DFT results

Task: estimate the the Boltzmann equation for a metal (on r2SCAN's electron-phonon coupling, with PBEsol's spin-orbit correction) result for Hf<sub>2</sub>Zn [I4/mmm].
Answer: r2SCAN electron mean free path at 300 K, including any spin-orbit correction 4.4 nm, phonon contribution to the electrical resistivity at 300 K 32.19 uOhm cm, electrical resistivity of a square nanowire 8 nm wide at 300 K (r2SCAN, with any SOC correction) 37.8 uOhm cm, Drude momentum relaxation time of electrons at 300 K in r2SCAN, with any spin-orbit coupling correction included 8.6 fs, r2SCAN electrical resistivity anisotropy ratio (max/min, including any SOC correction) 2.15 and minimum over directions of the phonon-limited resistivity ρ at 300 K (r2SCAN, with SOC correction if any) 26.44 uOhm cm

Q: What does DFT (r2SCAN) give for 6H-RbMgH<sub>3</sub>?
A: The magnetic moment per atom is 0.00 μB per atom.

Q: What does Boltzmann equation in r2SCAN+rVV10 give for CuZnAuSiTe<sub>4</sub> [I-4]?
A: The wave-like tunneling fraction of the lattice thermal conductivity at 300 K from the Boltzmann transport equation with r2SCAN is 8.40 %, the κ<sub>L</sub> anisotropy (max/min) at 300 K from the r²SCAN phonon BTE is 1.42, the lattice thermal conductivity along the least conductive direction at 300 K (BTE, r2SCAN) is 0.82 W/m·K, the mean phonon Γ/ω at 300 K (r2SCAN BTE) is 3.53 % and the κ<sub>l</sub>,avg (300 K, phonon BTE, r2SCAN) is 1.05 W/m·K.

Task: estimate the Meep, on r2SCAN with the gap of HSE06 result for Mg<sub>2</sub>Si<sub>5</sub>N<sub>8</sub> [Cc].
Answer: polarization extinction ratio (PER) of the wire grid at 193 nm 5.2 dB and WGP transmittance at 193 nm 68 %

Task: estimate the DFT (r2SCAN) result for the (310) face of Zr<sub>2</sub>Ir [I4/mcm].
Answer: surface energy σ 1.94 J/m²

When MgSiN2 (Pna21) is measured, the thermal conductivity is 23 W/(m K) (polycrystal, 300 K).
Q: What does Boltzmann equation in r2SCAN give for orthorhombic MgSiN2 [Pna21] (temperature: 300)?
A: The κ<sub>l</sub>,avg (300 K, phonon BTE, r2SCAN) is 58.00 W/m·K, the κ<sub>lat</sub> along the lowest-conductivity axis (T = 300 K, r²SCAN) is 53.98 W/m·K, the κ<sub>L</sub> anisotropy (max/min) at 300 K from the r²SCAN phonon BTE is 1.14, the mean phonon Γ/ω at 300 K (r2SCAN BTE) is 0.41 % and the wave-like tunneling fraction of the lattice thermal conductivity at 300 K from the Boltzmann transport equation with r2SCAN is 0.69 %.

Task: estimate the DFT (r2SCAN) result for the (31-42) face of huntite-type YGa<sub>3</sub>(BO<sub>3</sub>)<sub>4</sub> [R32].
Answer: surface energy σ 1.25 J/m²

Task: estimate the r2SCAN's harmonic phonons result for hexagonal GaN.
Answer: fixed-lattice zero-point renormalisation (ZPR) of the bandgap using r2SCAN phonons -186 meV and fixed-cell band-gap renormalisation at 300 K using r2SCAN phonons -237 meV

Q: What does derived from AMSET without the carriers' screening of phonons (r2SCAN's bands fitted to HSE06's, with spin-orbit coupling), and from the phonons' Boltzmann equation (r2SCAN+rVV10) give for CdInPS [R3m]?
A: The peak n-type ZT at 900 K with the lattice thermal conductivity scaled from 300 K is 0.126.

Q: What does DFT (r2SCAN) give for Tb<sub>2</sub>Mg<sub>3</sub>Co<sub>2</sub> [Cmmm]?
A: The modulus of elasticity in shear is 28 GPa and the modulus of elasticity in tension is 72 GPa.

Task: estimate the r2SCAN+rVV10 result for the (101) face of InSbSe [Pm] (remark: may be polar).
Answer: surface energy σ 0.42 J/m²

Q: What does DD-r2SCANH with spin-orbit coupling give for Sr<sub>2</sub>Zn(OH)<sub>6</sub> [P2<sub>1</sub>/c]?
A: The minimum direct energy gap less the fundamental gap with the dielectric-dependent hybrid DD-r²SCANH is 0.00 eV.

Task: estimate the DFT (r2SCAN) result for Tb2GeSi [Amm2].
Answer: cell volume per atom 22.3 Å^3/atom

Q: What does DD-RSH-CAM with spin-orbit coupling give for LiAgO [I4/mmm]?
A: The calculated bandgap difference (lowest direct − fundamental, DD-RSH-CAM) is 0.58 eV.

Task: estimate the r2SCAN+rVV10 result for Rh<sub>2</sub>Se<sub>3</sub> [R-3m].
Answer: enthalpy of formation -0.39 eV atom⁻¹

Q: What does phonons alone in PBEsol, with the spins held in order, at 300 K give for tau-Co<sub>20</sub>Al<sub>3</sub>B<sub>6</sub>?
A: The mean free path of conduction electrons at 300 K limited by lattice vibrations alone is 7.0 nm and the phonon contribution to the electrical resistivity at 300 K is 68.69 uOhm cm.